compound & symmetry & method & volume [Å3/atom] & lab value \\
\hline
FeNb$_{11}$O$_{12}$ & I4/mmm & r²SCAN+U & 12.4 & - \\
BaSnSeS2 & Pnma & HSE06+D3 & 24.5 & - \\
Sr$_4$O$_3$ & R$\bar{3}$m & r²SCAN+rVV10 & 21.0 & - \\
LiBi$_3$ & P4/mmm & r²SCAN+rVV10 & 28.6 & - \\
MgPdAs & F$\bar{4}$3m & GGA-PBEsol & 18.2 & - \\
InAlS$_2$ & I$\bar{4}$2d & r²SCAN & 24.8 & - \\
Ti$_5$WO$_{13}$ & C2 & HSE & 10.6 & - \\
Zn$_4$TiMo$_6$N$_{12}$ & P312 & r²SCANh & 10.0 & - \\
MgZr$_7$O$_{15}$ & P$\bar{1}$ & r²SCAN & 11.5 & - \\
Mg$_3$CdSe$_4$ & P$\bar{4}$3m & r²SCAN+rVV10 & 26.6 & - \\
Ti$_2$GeO$_6$ & I4$_1$/amd & r²SCAN+rVV10 & 11.1 & - \\
rock-salt baria & Fm$\bar{3}$m & r²SCAN & 21.3 & - \\
Lu$_7$BiMo$_4$O$_{24}$ & P2 & r²SCAN+U & 12.1 & - \\
SrPb$_4$Se$_5$ & R$\bar{3}$m & r²SCAN+rVV10 & 29.3 & - \\
Cu$_6$HfTaTe$_7$I & R3m & r²SCAN+rVV10 & 26.4 & - \\
Ti$_3$Bi & R$\bar{3}$c & GGA-PBEsol & 18.0 & - \\
Ti$_2$CuC & P6$_3$/mmc & r²SCAN & 12.9 & - \\
Sc$_3$BN & R$\bar{3}$m & r²SCAN & 15.2 & - \\
Cs$_3$In$_2$Sb$_3$ & Cmcm & r²SCAN+rVV10 & 44.3 & - \\
Cr$_{12}$O$_{17}$S & C2 & r²SCAN+U & 10.1 & - \\
LaZnAlP$_2$O & P6$_3$mc & HSE & 19.4 & - \\
Zn3TeSe2 & Imm2 & r²SCAN & 24.6 & - \\
LaZn$_2$Ga$_2$ & I4/mmm & GGA-PBEsol & 18.9 & - \\
gallium(III) arsenate & I4$_1$md & r²SCAN & 9.5 & GaAsO4 (P3121): volume = 13.63 Å³/atom (293 K, diffraction) \\
MgAl$_2$SiP$_4$ & I$\bar{4}$2m & r²SCAN+rVV10 & 20.6 & - \\
BaV$_4$O$_9$ & P4/n & r²SCAN+U & 14.7 & BaV4O9 (P2/c): volume = 11.67 Å³/atom (150 K, diffraction) \\
RhIr$_3$Sb$_4$Se$_4$ & R3 & r²SCAN & 20.1 & - \\
NaGa4SiP3 & Cm & r²SCAN & 20.1 & - \\
Cs$_3$(P$_2$O$_2$F$_{10}$)(PF$_6$) & P$\bar{1}$ & r²SCAN+rVV10 & 15.1 & - \\
AlWO$_4$ & C2/m & r²SCAN & 9.9 & volume = 9.78 Å³/atom (diffraction) \\
KBOF$_3$ & P$\bar{1}$ & r²SCAN+rVV10 & 14.1 & - \\
Co$_3$ScO$_6$ & C2/m & r²SCAN & 9.9 & - \\